Calculated properties

Formula & Space group & Case & Method & Result & observed \\
\hline
YBa$_2$TaO$_6$ & P4/mmm & 12 GPa & PBE & lattice constant a 4.159 Å; lattice constant c 8.330 Å; density 7.382 g/cm³; mean distance to the nearest neighbour 2.184 Å; mean distance from the Ba site to its 12 nearest neighbours 2.949 Å & - \\
hafnon (hafnium(IV) silicate) & - & - & PBEsol & lattice constant a 6.561 Å; lattice constant c 5.961 Å; density 7.003 g/cm³; mean distance to the nearest neighbour 1.710 Å; shortest distance from Hf to its first shell of neighbours 2.104 Å; longest distance from Hf to its first shell of neighbours 2.249 Å & a = 6.581 Å (zircon type (hafnon), synthetic), density 6.97 g/cm³ (hafnon, calculated from X-ray cell, synthetic) \\
WCoAl & P3$_1$12 & - & LDA & lattice constant a 4.572 Å; lattice constant c 6.395 Å; density 11.61 g/cm³; mean distance to the nearest neighbour 2.558 Å & - \\
NaLaAg2Zn2 & Cm & -0.8% uniaxial strain along [010] & PBEsol & lattice constant a 10.43 Å; lattice constant b 4.626 Å; lattice constant c 7.249 Å; density 6.627 g/cm³; mean distance to the nearest neighbour 2.772 Å; shortest distance from La to its first shell of neighbours 3.089 Å & - \\
barium hypomanganate & R-3m & - & PBEsol & lattice constant a 5.658 Å; lattice constant c 21.25 Å; density 5.495 g/cm³; mean distance to the nearest neighbour 1.906 Å; shortest distance from Mn to its first shell of neighbours 1.676 Å; longest distance from Mn to its first shell of neighbours 1.698 Å & a = 5.711, c = 21.444 Å (rhombohedral (hexagonal setting), powder, 300 K, hexagonal setting, diffraction), density 5.25 g/cm³ \\
AlB$_7$N$_8$ & Cmm2 & -2% strain applied along the [001] axis & PBE+D3(BJ) & lattice constant a 5.222 Å; lattice constant b 12.93 Å; lattice constant c 4.389 Å; density 2.406 g/cm³; mean distance to the nearest neighbour 1.453 Å; shortest distance from N to its first shell of neighbours 1.381 Å & - \\
rock-salt hafnium(IV) carbide & Fm-3m & 3 GPa & PBEsol & lattice constant a 4.599 Å; density 13.01 g/cm³; mean distance to the nearest neighbour 2.299 Å; mean distance from the Hf site to its 6 nearest neighbours 2.299 Å & HfC (Fm-3m) at ambient pressure: a = 4.64 Å (powder, X-ray diffraction), density 12.65 g/cm³ (ceramic) \\
PdAuPb$_4$ & I422 & -2.4% equibiaxial strain in (001) & r2SCAN & lattice constant a 6.967 Å; lattice constant c 6.092 Å; density 12.71 g/cm³; mean distance to the nearest neighbour 3.020 Å; shortest distance from Pd to its first shell of neighbours 3.020 Å; longest distance from Pd to its first shell of neighbours 3.046 Å & - \\
NbCrN2 & Pmm2 & -1.2% uniaxial strain along [001] & PBEsol & lattice constant a 2.739 Å; lattice constant b 2.816 Å; lattice constant c 4.780 Å; density 7.787 g/cm³; mean distance to the nearest neighbour 2.092 Å; shortest distance from N to its first shell of neighbours 2.065 Å & - \\
Au$_4$GaPb & R3 & 12 GPa & PBEsol & lattice constant a 5.253 Å; lattice constant c 13.23 Å; density 16.77 g/cm³; mean distance to the nearest neighbour 2.741 Å; shortest distance from Ga to its first shell of neighbours 2.721 Å; longest distance from Ga to its first shell of neighbours 2.721 Å & - \\
Co$_3$Zn$_6$Al$_4$ & P6$_3$/mmc & - & PBE & lattice constant a 7.323 Å; lattice constant c 7.786 Å & - \\
In2TeSe & Cm & -3.6% biaxial strain in the (001) plane & PBE+D3(BJ) & lattice constant a 20.90 Å; lattice constant b 4.034 Å; lattice constant c 9.065 Å; density 5.862 g/cm³; mean distance to the nearest neighbour 2.700 Å; shortest distance from In to its first shell of neighbours 2.643 Å & - \\